Relaxed structures from a DFT study of interstitial W in MoS2 (P63/mmc)

They can include metastable forms and reference structures, such as a clean host or a free molecule. Learned potentials proposed many of the starting structures, and made any amorphous part.

A periodic cell (Mo18S36W, net moment 4 μB), relaxed in HSE06:
55
Lattice="9.5196 0 0 4.7598 8.2442 0 0 0 12.4361" pbc="T T T"
W 3.19 1.846 0.442
S 1.483 0.861 1.623
S 4.842 0.903 1.655
S 7.923 0.929 1.698
S 3.202 3.733 1.663
S 6.346 3.665 1.687
S 9.525 3.667 1.68
S 4.761 6.396 1.693
S 7.937 6.412 1.678
S 11.107 6.407 1.679
Mo 3.155 1.818 3.245
Mo 9.503 1.842 3.232
Mo 6.354 1.856 3.246
Mo 4.786 4.575 3.245
Mo 7.931 4.577 3.208
Mo 11.084 4.584 3.232
Mo 6.344 7.305 3.226
Mo 9.515 7.303 3.226
Mo 12.684 7.32 3.208
S 4.751 0.91 4.749
S 7.929 6.404 4.75
S 1.578 0.908 4.751
S 7.932 0.903 4.759
S 3.168 3.658 4.751
S 6.369 3.676 4.771
S 9.508 3.667 4.756
S 4.752 6.419 4.758
S 11.108 6.414 4.752
S 3.176 1.833 7.656
S 6.373 1.847 7.678
S 9.487 1.847 7.672
S 4.784 4.594 7.681
S 7.939 4.584 7.71
S 11.089 4.597 7.682
S 6.34 7.294 7.67
S 9.528 7.301 7.678
S 12.693 7.328 7.709
Mo 1.552 0.896 9.155
Mo 4.796 0.901 9.173
Mo 7.935 0.926 9.233
Mo 3.178 3.7 9.178
Mo 6.351 3.668 9.234
Mo 9.531 3.665 9.232
Mo 4.769 6.411 9.233
Mo 7.938 6.425 9.23
Mo 11.106 6.412 9.234
S 3.152 1.811 10.613
S 6.33 1.825 10.756
S 9.539 1.818 10.751
S 4.747 4.571 10.758
S 7.939 4.585 10.768
S 11.123 4.573 10.76
S 9.523 7.346 10.758
S 12.695 7.329 10.77
S 6.344 7.352 10.751

A periodic cell (Mo18S36W, charge -1, net moment 3 μB), relaxed in HSE06 with forces of up to 0.18 eV/Å left:
55
Lattice="9.5196 0 0 4.7598 8.2442 0 0 0 12.4361" pbc="T T T"
W 3.182 1.842 0.438
S 1.514 0.877 1.647
S 4.821 0.893 1.658
S 7.928 0.925 1.681
S 3.181 3.723 1.659
S 6.345 3.664 1.682
S 9.526 3.665 1.683
S 4.76 6.404 1.678
S 7.935 6.413 1.68
S 11.111 6.411 1.671
Mo 6.355 1.839 3.23
Mo 9.497 1.832 3.227
Mo 4.769 4.584 3.229
Mo 7.932 4.576 3.207
Mo 11.094 4.593 3.228
Mo 6.335 7.303 3.224
Mo 9.525 7.305 3.224
Mo 12.687 7.324 3.201
Mo 3.164 1.821 3.277
S 9.508 3.666 4.75
S 7.93 6.403 4.745
S 1.571 0.905 4.756
S 4.765 0.906 4.756
S 7.928 0.902 4.756
S 3.17 3.67 4.756
S 6.363 3.673 4.756
S 4.747 6.416 4.755
S 11.116 6.419 4.753
S 3.174 1.834 7.652
S 9.491 1.846 7.679
S 6.379 1.851 7.678
S 4.794 4.595 7.682
S 7.938 4.582 7.712
S 11.078 4.596 7.68
S 6.341 7.296 7.676
S 9.523 7.294 7.676
S 12.693 7.328 7.712
Mo 1.562 0.901 9.162
Mo 4.793 0.899 9.16
Mo 7.935 0.926 9.236
Mo 3.176 3.702 9.164
Mo 6.353 3.667 9.236
Mo 9.528 3.664 9.237
Mo 4.77 6.412 9.236
Mo 7.935 6.423 9.234
Mo 11.102 6.411 9.232
S 3.166 1.823 10.659
S 6.319 1.818 10.756
S 9.545 1.815 10.758
S 4.738 4.565 10.756
S 7.937 4.585 10.771
S 11.13 4.568 10.757
S 12.692 7.328 10.77
S 6.345 7.357 10.757
S 9.52 7.355 10.755

A periodic cell (Mo18S36W, charge +1, net moment 3 μB), relaxed in HSE06:
{"group": "P-1", "cell": {"a": 9.52, "b": 9.52, "c": 12.436, "alpha": 90.0, "beta": 90.0, "gamma": 120.0}, "sites": [["Mo", "2i", 0.1103, 0.3867, 0.7557], ["Mo", "2i", 0.1112, 0.0554, 0.7545], ["Mo", "2i", 0.1141, 0.7278, 0.761], ["Mo", "2i", 0.2233, 0.2789, 0.2477], ["Mo", "2i", 0.2236, 0.6135, 0.2439], ["Mo", "2i", 0.2237, 0.9474, 0.2443], ["Mo", "2i", 0.4442, 0.0558, 0.7543], ["Mo", "2i", 0.4447, 0.3889, 0.7533], ["Mo", "2i", 0.4451, 0.7214, 0.752], ["S", "2i", 0.104, 0.3882, 0.3664], ["S", "2i", 0.112, 0.0557, 0.3691], ["S", "2i", 0.1125, 0.7247, 0.1212], ["S", "2i", 0.1127, 0.7234, 0.3695], ["S", "2i", 0.1132, 0.0582, 0.1227], ["S", "2i", 0.1139, 0.389, 0.121], ["S", "2i", 0.2144, 0.6121, 0.6336], ["S", "2i", 0.2212, 0.2774, 0.6309], ["S", "2i", 0.2215, 0.9442, 0.6322], ["S", "2i", 0.2226, 0.2777, 0.8778], ["S", "2i", 0.2244, 0.6106, 0.8787], ["S", "2i", 0.2248, 0.9502, 0.8806], ["S", "2i", 0.4442, 0.7222, 0.3694], ["S", "2i", 0.4446, 0.3882, 0.1239], ["S", "2i", 0.445, 0.0554, 0.3699], ["S", "2i", 0.4451, 0.3897, 0.3707], ["S", "2i", 0.4455, 0.7222, 0.1222], ["S", "2i", 0.446, 0.058, 0.1229], ["W", "1g", 0, 0.5, 0.5]]}

A periodic cell (Mo18S36W, charge +3, net moment 3 μB), relaxed in DD-RSH-CAM:
{"group": "P-1", "cell": {"a": 9.52, "b": 9.52, "c": 12.436, "alpha": 90.0, "beta": 90.0, "gamma": 120.0}, "sites": [["Mo", "2i", 0.1107, 0.0549, 0.754], ["Mo", "2i", 0.1122, 0.3874, 0.7564], ["Mo", "2i", 0.1125, 0.7242, 0.7565], ["Mo", "2i", 0.2235, 0.2771, 0.2483], ["Mo", "2i", 0.2237, 0.9469, 0.2484], ["Mo", "2i", 0.2247, 0.6129, 0.2437], ["Mo", "2i", 0.4446, 0.3889, 0.754], ["Mo", "2i", 0.4446, 0.055, 0.7538], ["Mo", "2i", 0.4466, 0.7233, 0.7516], ["S", "2i", 0.1103, 0.3903, 0.3672], ["S", "2i", 0.1104, 0.7199, 0.3677], ["S", "2i", 0.111, 0.0554, 0.3706], ["S", "2i", 0.1132, 0.3876, 0.1225], ["S", "2i", 0.1132, 0.7256, 0.1223], ["S", "2i", 0.1139, 0.0565, 0.1237], ["S", "2i", 0.2192, 0.6097, 0.6325], ["S", "2i", 0.2217, 0.2774, 0.6314], ["S", "2i", 0.2218, 0.9446, 0.6312], ["S", "2i", 0.2225, 0.2768, 0.8785], ["S", "2i", 0.2227, 0.9459, 0.8784], ["S", "2i", 0.225, 0.6125, 0.8777], ["S", "2i", 0.4438, 0.0567, 0.1237], ["S", "2i", 0.4442, 0.3869, 0.1237], ["S", "2i", 0.4454, 0.3898, 0.3707], ["S", "2i", 0.4455, 0.7226, 0.3689], ["S", "2i", 0.4456, 0.0552, 0.3715], ["S", "2i", 0.4464, 0.7232, 0.1217], ["W", "1g", 0, 0.5, 0.5]]}

A periodic cell (Mo18S36W, charge +2, net moment 2 μB), relaxed in DD-RSH-CAM:
55
Lattice="9.5196 0 0 4.7598 8.2442 0 0 0 12.4361" pbc="T T T"
S 4.753 0.916 1.608
S 7.958 0.919 1.649
S 3.162 3.674 1.599
S 6.351 3.678 1.599
S 9.519 3.663 1.628
S 7.927 6.419 1.643
S 11.111 6.421 1.63
S 1.551 0.858 1.67
S 4.803 6.473 1.665
Mo 3.171 1.843 3.124
Mo 6.325 1.844 3.127
Mo 4.75 4.571 3.123
Mo 9.511 1.853 3.198
Mo 7.933 4.578 3.159
Mo 11.103 4.58 3.152
Mo 6.377 7.304 3.247
Mo 9.517 7.329 3.159
Mo 12.676 7.325 3.188
S 1.61 0.944 4.714
S 4.756 0.941 4.673
S 7.903 0.935 4.697
S 3.184 3.664 4.671
S 6.326 3.662 4.672
S 9.523 3.683 4.706
S 4.745 6.383 4.712
S 7.974 6.392 4.728
S 11.099 6.41 4.702
S 3.18 1.834 7.727
S 6.305 1.852 7.701
S 9.534 1.861 7.718
S 4.756 4.561 7.723
S 6.376 7.309 7.732
S 12.669 7.3 7.716
S 7.953 4.582 7.757
S 11.095 4.58 7.759
S 9.522 7.303 7.757
Mo 1.603 0.92 9.241
Mo 7.902 0.94 9.182
Mo 4.768 6.392 9.231
Mo 4.762 0.915 9.27
Mo 3.176 3.664 9.278
Mo 6.346 3.666 9.27
Mo 9.529 3.673 9.307
Mo 7.954 6.4 9.302
Mo 11.107 6.401 9.306
S 3.169 1.823 10.8
S 6.352 1.825 10.786
S 9.476 1.771 10.765
S 4.76 4.582 10.801
S 7.928 4.566 10.83
S 11.117 4.57 10.83
S 6.321 7.326 10.781
S 9.526 7.329 10.821
S 12.728 7.386 10.759
W 14.277 8.243 12.433

A periodic cell (Mo18S36W, charge +1, net moment 1 μB), relaxed in DD-RSH-CAM:
55
Lattice="9.5196 0 0 4.7598 8.2442 0 0 0 12.4361" pbc="T T T"
S 4.754 0.912 1.6
S 3.163 3.667 1.598
S 6.354 3.674 1.597
S 9.518 3.654 1.635
S 7.92 6.422 1.638
S 11.117 6.424 1.628
S 1.505 0.872 1.679
S 7.998 0.917 1.661
S 4.789 6.477 1.663
Mo 3.175 1.834 3.124
Mo 6.33 1.835 3.121
Mo 4.751 4.569 3.12
Mo 9.513 1.872 3.242
Mo 7.936 4.583 3.158
Mo 11.1 4.583 3.151
Mo 6.374 7.306 3.246
Mo 9.517 7.327 3.153
Mo 12.669 7.318 3.201
S 1.621 0.94 4.727
S 4.762 0.935 4.667
S 7.897 0.931 4.711
S 3.186 3.661 4.665
S 6.329 3.658 4.664
S 9.524 3.71 4.721
S 4.749 6.378 4.712
S 7.974 6.396 4.725
S 11.09 6.407 4.706
S 3.189 1.837 7.724
S 6.305 1.848 7.705
S 9.53 1.866 7.718
S 4.755 4.534 7.708
S 6.382 7.313 7.718
S 12.658 7.304 7.703
S 7.95 4.586 7.765
S 11.093 4.583 7.764
S 9.517 7.309 7.762
Mo 1.61 0.927 9.229
Mo 7.905 0.938 9.183
Mo 4.766 6.372 9.188
Mo 4.762 0.917 9.277
Mo 3.179 3.662 9.278
Mo 6.343 3.661 9.271
Mo 9.528 3.675 9.31
Mo 7.949 6.409 9.309
Mo 11.104 6.41 9.305
S 3.162 1.82 10.802
S 6.359 1.822 10.791
S 9.49 1.768 10.766
S 4.761 4.591 10.795
S 7.925 4.57 10.832
S 11.116 4.577 10.832
S 6.281 7.327 10.768
S 9.525 7.332 10.83
S 12.774 7.373 10.751
W 9.518 -0.001 12.433

A periodic cell (Mo18S36W, net moment 2 μB), relaxed in DD-RSH-CAM with forces of up to 0.12 eV/Å left:
55
Lattice="9.5196 0 0 4.7598 8.2442 0 0 0 12.4361" pbc="T T T"
W 3.163 1.825 0.439
S 1.553 0.9 1.693
S 4.77 0.92 1.698
S 7.934 0.929 1.674
S 3.179 3.67 1.692
S 6.338 3.661 1.671
S 9.536 3.664 1.679
S 4.768 6.407 1.672
S 7.939 6.425 1.678
S 11.107 6.411 1.665
Mo 6.353 1.832 3.213
Mo 9.499 1.832 3.223
Mo 4.762 4.583 3.212
Mo 7.929 4.574 3.188
Mo 11.095 4.594 3.223
Mo 6.336 7.306 3.221
Mo 9.527 7.306 3.221
Mo 12.688 7.325 3.192
Mo 3.167 1.821 3.335
S 7.927 0.901 4.745
S 6.362 3.673 4.74
S 9.505 3.673 4.742
S 4.744 6.414 4.744
S 7.934 6.396 4.74
S 11.125 6.422 4.747
S 1.551 0.895 4.775
S 4.792 0.895 4.771
S 3.172 3.696 4.77
S 3.174 1.833 7.651
S 6.38 1.847 7.676
S 9.495 1.843 7.683
S 4.792 4.598 7.678
S 7.935 4.581 7.71
S 11.076 4.597 7.678
S 6.341 7.301 7.68
S 9.523 7.293 7.674
S 12.692 7.328 7.71
Mo 1.565 0.904 9.172
Mo 4.797 0.898 9.159
Mo 7.936 0.925 9.236
Mo 3.177 3.708 9.161
Mo 6.35 3.665 9.233
Mo 9.527 3.664 9.235
Mo 4.769 6.413 9.235
Mo 7.936 6.422 9.233
Mo 11.102 6.411 9.231
S 3.185 1.838 10.621
S 6.324 1.818 10.754
S 9.539 1.819 10.758
S 4.74 4.567 10.754
S 7.933 4.582 10.768
S 11.126 4.57 10.755
S 6.345 7.349 10.757
S 9.52 7.35 10.753
S 12.69 7.326 10.769

A periodic cell (Mo18S36W, charge -1, net moment 1 μB), relaxed in DD-RSH-CAM with forces of up to 0.14 eV/Å left:
55
Lattice="9.5196 0 0 4.7598 8.2442 0 0 0 12.4361" pbc="T T T"
W 3.123 1.781 0.451
S 1.495 0.88 1.649
S 4.782 0.948 1.67
S 7.925 0.931 1.681
S 3.2 3.646 1.662
S 6.343 3.662 1.668
S 9.543 3.66 1.679
S 4.759 6.396 1.672
S 7.939 6.436 1.677
S 11.114 6.411 1.659
Mo 6.357 1.844 3.224
Mo 9.492 1.825 3.229
Mo 4.768 4.577 3.215
Mo 7.934 4.58 3.183
Mo 11.106 4.593 3.216
Mo 6.32 7.313 3.214
Mo 9.538 7.319 3.209
Mo 12.687 7.323 3.197
Mo 3.168 1.814 3.329
S 6.373 3.683 4.743
S 9.513 3.681 4.736
S 4.745 6.412 4.744
S 7.94 6.409 4.725
S 11.123 6.42 4.741
S 1.554 0.897 4.768
S 4.794 0.898 4.762
S 7.925 0.9 4.755
S 3.173 3.691 4.759
S 3.176 1.836 7.656
S 9.496 1.847 7.685
S 6.38 1.85 7.677
S 4.795 4.596 7.682
S 7.937 4.581 7.717
S 11.073 4.595 7.684
S 6.343 7.3 7.682
S 9.521 7.293 7.679
S 12.692 7.328 7.714
Mo 1.567 0.906 9.171
Mo 4.798 0.9 9.162
Mo 7.936 0.928 9.238
Mo 3.178 3.708 9.168
Mo 6.351 3.664 9.239
Mo 9.528 3.662 9.241
Mo 4.771 6.412 9.237
Mo 7.934 6.425 9.238
Mo 11.099 6.41 9.233
S 3.192 1.841 10.658
S 6.32 1.816 10.76
S 9.545 1.815 10.765
S 4.739 4.567 10.76
S 7.932 4.583 10.775
S 11.128 4.571 10.761
S 12.689 7.326 10.769
S 6.344 7.358 10.762
S 9.521 7.354 10.757

A periodic cell (Mo18S36W, charge -2, net moment 2 μB), relaxed in DD-RSH-CAM with forces of up to 0.12 eV/Å left:
55
Lattice="9.5196 0 0 4.7598 8.2442 0 0 0 12.4361" pbc="T T T"
W 3.129 1.788 0.456
S 1.441 0.851 1.594
S 4.825 0.932 1.63
S 3.205 3.68 1.632
S 7.92 0.934 1.695
S 6.348 3.665 1.675
S 9.536 3.663 1.679
S 4.757 6.39 1.684
S 7.938 6.426 1.675
S 11.118 6.41 1.669
Mo 9.494 1.834 3.237
Mo 6.355 1.857 3.243
Mo 4.779 4.573 3.234
Mo 7.936 4.581 3.198
Mo 11.101 4.587 3.224
Mo 6.328 7.309 3.22
Mo 9.531 7.317 3.215
Mo 12.686 7.322 3.203
Mo 3.168 1.816 3.275
S 3.172 3.668 4.748
S 9.514 3.676 4.745
S 7.938 6.414 4.732
S 11.116 6.418 4.744
S 1.576 0.909 4.75
S 4.769 0.907 4.75
S 7.929 0.902 4.763
S 6.375 3.685 4.762
S 4.75 6.416 4.752
S 3.176 1.836 7.659
S 9.493 1.849 7.683
S 6.382 1.855 7.678
S 4.798 4.595 7.684
S 7.939 4.582 7.718
S 11.072 4.595 7.685
S 6.343 7.297 7.679
S 9.521 7.291 7.679
S 12.692 7.328 7.715
Mo 1.561 0.902 9.164
Mo 4.8 0.897 9.159
Mo 7.936 0.928 9.238
Mo 3.177 3.709 9.165
Mo 6.356 3.667 9.241
Mo 9.528 3.662 9.244
Mo 4.771 6.412 9.237
Mo 7.934 6.425 9.24
Mo 11.099 6.41 9.233
S 3.181 1.83 10.683
S 6.318 1.817 10.76
S 9.548 1.813 10.766
S 4.738 4.566 10.759
S 7.935 4.585 10.778
S 11.132 4.568 10.763
S 12.689 7.327 10.771
S 6.345 7.363 10.763
S 9.52 7.358 10.759

A periodic cell (Mo18S36W, charge -3, net moment 1 μB), relaxed in DD-RSH-CAM with forces of up to 0.28 eV/Å left:
55
Lattice="9.5196 0 0 4.7598 8.2442 0 0 0 12.4361" pbc="T T T"
W 3.152 1.812 0.467
S 1.441 0.878 1.549
S 4.873 0.908 1.565
S 3.194 3.703 1.626
S 7.925 0.937 1.697
S 6.343 3.666 1.678
S 9.534 3.666 1.681
S 4.771 6.403 1.696
S 7.935 6.418 1.673
S 11.105 6.411 1.691
Mo 3.166 1.819 3.236
Mo 9.496 1.842 3.238
Mo 6.35 1.852 3.242
Mo 4.782 4.574 3.241
Mo 7.934 4.574 3.207
Mo 11.09 4.581 3.236
Mo 6.354 7.301 3.246
Mo 9.505 7.309 3.237
Mo 12.686 7.325 3.202
S 1.59 0.914 4.74
S 4.749 0.913 4.741
S 3.172 3.656 4.741
S 7.935 6.396 4.75
S 11.113 6.423 4.749
S 7.925 0.901 4.763
S 6.369 3.672 4.764
S 9.507 3.669 4.753
S 4.75 6.419 4.754
S 3.176 1.836 7.662
S 6.382 1.857 7.68
S 9.488 1.852 7.68
S 4.802 4.593 7.685
S 7.942 4.582 7.719
S 11.069 4.596 7.686
S 6.344 7.294 7.676
S 9.521 7.29 7.679
S 12.691 7.328 7.714
Mo 1.553 0.897 9.157
Mo 4.803 0.893 9.158
Mo 7.936 0.927 9.238
Mo 3.175 3.715 9.162
Mo 6.362 3.669 9.243
Mo 9.527 3.661 9.247
Mo 4.772 6.413 9.237
Mo 7.934 6.424 9.24
Mo 11.098 6.41 9.233
S 3.168 1.825 10.701
S 6.315 1.818 10.761
S 9.552 1.809 10.768
S 4.739 4.563 10.758
S 7.938 4.586 10.782
S 11.133 4.568 10.764
S 12.691 7.327 10.774
S 6.345 7.365 10.762
S 9.519 7.359 10.76

A periodic cell (Mo18S36W, charge +4), relaxed in DD-RSH-CAM:
55
Lattice="9.5196 0 0 4.7598 8.2442 0 0 0 12.4361" pbc="T T T"
S 7.896 0.95 1.482
S 3.154 3.678 1.539
S 6.343 3.688 1.54
S 1.618 0.815 1.586
S 4.738 0.919 1.556
S 9.512 3.691 1.553
S 4.867 6.439 1.58
S 7.942 6.414 1.597
S 11.081 6.416 1.559
Mo 9.511 1.835 3.049
Mo 12.687 7.332 3.044
Mo 6.323 1.848 3.054
Mo 3.165 1.853 3.069
Mo 4.74 4.568 3.064
Mo 7.924 4.574 3.104
Mo 11.101 4.582 3.087
Mo 9.517 7.337 3.11
Mo 6.386 7.3 3.189
S 7.924 0.926 4.577
S 1.581 0.951 4.633
S 4.757 0.957 4.619
S 9.519 3.639 4.615
S 3.17 3.675 4.619
S 6.316 3.656 4.618
S 4.725 6.4 4.63
S 11.135 6.433 4.617
S 7.979 6.388 4.682
S 6.299 1.857 7.747
S 3.143 1.811 7.814
S 9.554 1.843 7.8
S 4.759 4.606 7.815
S 7.962 4.587 7.811
S 11.109 4.569 7.81
S 9.522 7.288 7.809
S 12.698 7.293 7.797
S 6.354 7.319 7.853
Mo 7.892 0.945 9.24
Mo 4.762 0.907 9.32
Mo 3.178 3.662 9.343
Mo 6.354 3.671 9.325
Mo 1.591 0.912 9.388
Mo 9.538 3.676 9.365
Mo 4.767 6.41 9.382
Mo 7.957 6.396 9.374
Mo 11.113 6.391 9.36
S 6.337 1.831 10.833
S 9.41 1.807 10.849
S 12.659 7.43 10.843
S 3.198 1.829 10.872
S 4.766 4.553 10.877
S 7.936 4.556 10.889
S 11.124 4.567 10.89
S 6.387 7.29 10.948
S 9.541 7.325 10.873
W 4.762 8.242 12.428

A periodic cell (Mo18S36W, charge +4, net moment 2 μB), relaxed in DD-RSH-CAM:
55
Lattice="9.5196 0 0 4.7598 8.2442 0 0 0 12.4361" pbc="T T T"
S 4.761 0.914 1.62
S 3.171 3.67 1.619
S 6.356 3.673 1.608
S 9.522 3.674 1.642
S 7.937 6.415 1.643
S 11.104 6.416 1.647
S 1.573 0.913 1.657
S 7.946 0.907 1.653
S 4.751 6.435 1.658
Mo 3.188 1.842 3.143
Mo 6.33 1.844 3.142
Mo 4.76 4.56 3.142
Mo 9.514 1.852 3.197
Mo 7.925 4.578 3.17
Mo 11.107 4.579 3.173
Mo 6.356 7.318 3.196
Mo 9.515 7.333 3.173
Mo 12.671 7.319 3.205
S 1.608 0.934 4.696
S 4.764 0.941 4.687
S 7.913 0.935 4.702
S 3.192 3.662 4.687
S 6.334 3.659 4.686
S 9.521 3.679 4.709
S 4.761 6.392 4.701
S 7.941 6.411 4.709
S 11.094 6.41 4.716
S 3.184 1.834 7.714
S 6.338 1.833 7.72
S 9.518 1.852 7.728
S 4.758 4.565 7.721
S 7.945 4.585 7.744
S 11.087 4.582 7.743
S 6.365 7.309 7.728
S 9.514 7.303 7.742
S 12.671 7.31 7.734
Mo 1.608 0.925 9.225
Mo 7.923 0.927 9.234
Mo 4.765 6.393 9.233
Mo 4.764 0.911 9.256
Mo 3.172 3.665 9.256
Mo 6.354 3.667 9.26
Mo 9.519 3.684 9.287
Mo 7.949 6.4 9.287
Mo 11.092 6.402 9.286
S 3.175 1.828 10.782
S 6.341 1.83 10.787
S 9.527 1.81 10.772
S 4.757 4.57 10.787
S 7.923 4.571 10.821
S 11.108 4.574 10.81
S 6.333 7.337 10.776
S 9.517 7.33 10.809
S 12.705 7.331 10.773
W 0 0 12.433

A periodic cell (Mo18S36W, charge -4), relaxed in DD-RSH-CAM with forces of up to 0.11 eV/Å left:
55
Lattice="9.5196 0 0 4.7598 8.2442 0 0 0 12.4361" pbc="T T T"
W 3.148 1.813 0.469
S 1.471 0.855 1.541
S 4.847 0.886 1.561
S 3.191 3.745 1.562
S 7.93 0.949 1.709
S 6.346 3.663 1.665
S 9.534 3.661 1.675
S 4.779 6.399 1.705
S 7.939 6.424 1.678
S 11.104 6.407 1.706
Mo 3.169 1.828 3.216
Mo 6.34 1.869 3.249
Mo 4.786 4.56 3.244
Mo 7.932 4.577 3.207
Mo 12.687 7.322 3.205
Mo 9.502 1.861 3.258
Mo 11.079 4.571 3.25
Mo 6.361 7.293 3.257
Mo 9.5 7.297 3.253
S 1.601 0.923 4.735
S 4.741 0.917 4.737
S 3.171 3.647 4.737
S 7.92 0.898 4.76
S 6.367 3.678 4.771
S 9.502 3.675 4.764
S 4.742 6.412 4.759
S 7.933 6.392 4.762
S 11.125 6.42 4.756
S 3.176 1.835 7.657
S 6.382 1.859 7.678
S 9.486 1.851 7.676
S 4.804 4.593 7.684
S 7.943 4.583 7.721
S 11.068 4.595 7.684
S 6.342 7.292 7.67
S 9.522 7.286 7.676
S 12.69 7.328 7.713
Mo 4.801 0.889 9.15
Mo 1.553 0.894 9.15
Mo 7.935 0.927 9.237
Mo 3.174 3.713 9.155
Mo 6.363 3.669 9.243
Mo 9.531 3.658 9.247
Mo 4.772 6.414 9.235
Mo 7.932 6.429 9.239
Mo 11.098 6.408 9.23
S 3.168 1.827 10.721
S 6.31 1.818 10.759
S 9.557 1.806 10.768
S 4.737 4.563 10.756
S 7.941 4.589 10.779
S 11.137 4.563 10.765
S 12.689 7.327 10.775
S 6.345 7.372 10.765
S 9.519 7.363 10.76

A periodic cell (Mo18S36W, charge +6), relaxed in DD-RSH-CAM with forces of up to 0.11 eV/Å left:
55
Lattice="9.5196 0 0 4.7598 8.2442 0 0 0 12.4361" pbc="T T T"
W 9.421 0.016 0.011
S 1.621 0.858 1.487
S 4.749 0.877 1.52
S 7.859 0.962 1.466
S 3.169 3.625 1.514
S 6.354 3.64 1.498
S 9.523 3.659 1.521
S 4.825 6.345 1.455
S 7.959 6.366 1.529
S 11.076 6.362 1.518
Mo 3.175 1.8 3.033
Mo 6.321 1.809 3.027
Mo 9.516 1.805 3.008
Mo 4.761 4.526 3.02
Mo 11.108 4.539 3.05
Mo 6.372 7.272 3.049
Mo 12.692 7.291 2.967
Mo 7.921 4.535 3.054
Mo 9.514 7.298 3.059
S 7.938 0.874 4.535
S 4.747 6.386 4.542
S 1.579 0.885 4.559
S 4.761 0.903 4.586
S 3.191 3.631 4.578
S 6.328 3.626 4.584
S 9.523 3.607 4.573
S 7.933 6.376 4.597
S 11.146 6.399 4.561
S 3.157 1.814 7.837
S 4.769 4.58 7.833
S 7.951 4.589 7.849
S 11.084 4.581 7.839
S 9.512 7.302 7.842
S 6.381 1.813 7.86
S 9.509 1.822 7.885
S 6.345 7.326 7.864
S 12.701 7.334 7.877
Mo 1.6 0.922 9.399
Mo 4.763 0.91 9.367
Mo 7.934 0.922 9.444
Mo 3.171 3.667 9.357
Mo 6.365 3.672 9.373
Mo 9.527 3.683 9.405
Mo 4.77 6.383 9.384
Mo 7.945 6.412 9.4
Mo 11.101 6.407 9.388
S 3.188 1.841 10.89
S 6.311 1.845 10.904
S 4.756 4.548 10.893
S 7.926 4.584 10.926
S 11.118 4.58 10.905
S 6.351 7.308 10.949
S 9.521 7.33 10.906
S 12.664 7.26 10.94
S 9.541 1.887 10.974

A periodic cell (Mo18S36W, charge +6, net moment 2 μB), relaxed in DD-RSH-CAM with forces of up to 0.11 eV/Å left:
55
Lattice="9.5196 0 0 4.7598 8.2442 0 0 0 12.4361" pbc="T T T"
W 4.77 8.215 0
S 4.761 0.881 1.648
S 6.357 3.63 1.638
S 1.556 0.891 1.681
S 7.969 0.873 1.683
S 3.166 3.632 1.651
S 9.518 3.64 1.686
S 4.751 6.397 1.661
S 7.941 6.376 1.681
S 11.1 6.377 1.689
Mo 3.182 1.8 3.169
Mo 6.33 1.803 3.167
Mo 9.515 1.82 3.233
Mo 4.76 4.53 3.163
Mo 7.916 4.535 3.201
Mo 11.109 4.537 3.206
Mo 6.357 7.278 3.211
Mo 9.514 7.306 3.204
Mo 12.672 7.276 3.224
S 1.609 0.89 4.715
S 4.766 0.909 4.708
S 7.914 0.891 4.718
S 3.2 3.623 4.704
S 6.327 3.619 4.702
S 9.519 3.648 4.739
S 4.765 6.356 4.713
S 7.936 6.38 4.728
S 11.1 6.38 4.735
S 3.176 1.829 7.689
S 6.334 1.832 7.689
S 9.519 1.854 7.708
S 4.756 4.562 7.685
S 7.956 4.587 7.722
S 11.078 4.585 7.722
S 6.368 7.315 7.706
S 9.515 7.297 7.715
S 12.669 7.315 7.706
Mo 1.606 0.931 9.198
Mo 4.763 0.902 9.216
Mo 7.921 0.933 9.202
Mo 3.167 3.672 9.22
Mo 6.361 3.674 9.218
Mo 4.766 6.39 9.188
Mo 9.522 3.676 9.262
Mo 7.951 6.403 9.256
Mo 11.098 6.408 9.256
S 3.177 1.83 10.735
S 6.338 1.831 10.734
S 4.76 4.57 10.738
S 6.315 7.332 10.738
S 12.725 7.337 10.738
S 9.515 1.799 10.76
S 7.921 4.575 10.784
S 11.113 4.578 10.777
S 9.519 7.328 10.775

A periodic cell (Mo18S36W, charge +4, net moment 4 μB), relaxed in DD-RSH-CAM:
{"group": "P-1", "cell": {"a": 9.52, "b": 9.52, "c": 12.436, "alpha": 90.0, "beta": 90.0, "gamma": 120.0}, "sites": [["Mo", "2i", 0.0511, 0.2757, 0.2469], ["Mo", "2i", 0.0529, 0.9439, 0.2441], ["Mo", "2i", 0.053, 0.6099, 0.244], ["Mo", "2i", 0.2775, 0.3882, 0.7585], ["Mo", "2i", 0.2785, 0.0537, 0.7534], ["Mo", "2i", 0.2786, 0.7242, 0.7535], ["Mo", "2i", 0.3852, 0.2747, 0.2416], ["Mo", "2i", 0.3855, 0.6114, 0.2417], ["Mo", "2i", 0.3871, 0.9439, 0.2438], ["S", "2i", 0.0556, 0.2778, 0.8798], ["S", "2i", 0.0567, 0.9462, 0.6301], ["S", "2i", 0.0569, 0.2786, 0.6331], ["S", "2i", 0.057, 0.6112, 0.6309], ["S", "2i", 0.058, 0.6145, 0.8775], ["S", "2i", 0.0583, 0.9439, 0.8774], ["S", "2i", 0.2727, 0.3864, 0.1213], ["S", "2i", 0.2752, 0.0531, 0.1202], ["S", "2i", 0.2754, 0.7219, 0.1201], ["S", "2i", 0.2756, 0.0539, 0.3668], ["S", "2i", 0.2757, 0.7214, 0.3666], ["S", "2i", 0.2795, 0.3896, 0.3664], ["S", "2i", 0.388, 0.9443, 0.8777], ["S", "2i", 0.3889, 0.2752, 0.8787], ["S", "2i", 0.3889, 0.6137, 0.8787], ["S", "2i", 0.3917, 0.9459, 0.6311], ["S", "2i", 0.392, 0.2816, 0.6341], ["S", "2i", 0.3922, 0.6106, 0.6346], ["W", "1h", 0.5, 0.5, 0.5]]}
